NaUO3 (Pnma): calculated and measured properties

Formation energy. Experiment gives -1494.9 kJ/mol, or -3.0987 eV/atom (formation enthalpy, 298.15 K, solution calorimetry) and -360 kcal/mol, or -3.12 eV/atom (formation enthalpy, 298 K). Calculations give -3.14 eV/atom with DFT-r2SCAN and -3.117 eV/atom with r2SCAN+U.

Density. Experiment gives 7.2 g/cm³ (orthorhombic CaTiO3 type, X-ray density, X-ray powder diffraction). Calculations give 7.29 g/cm³ with DFT-r2SCAN and 7.27 g/cm³ with r2SCAN+U.

Volume. In the lab it is 14.14 Å³/atom (diffraction) and 14.11 Å³/atom (diffraction). Calculations give 14.12 Å³/atom with r2SCAN+U and 14.08 Å³/atom with DFT-r2SCAN.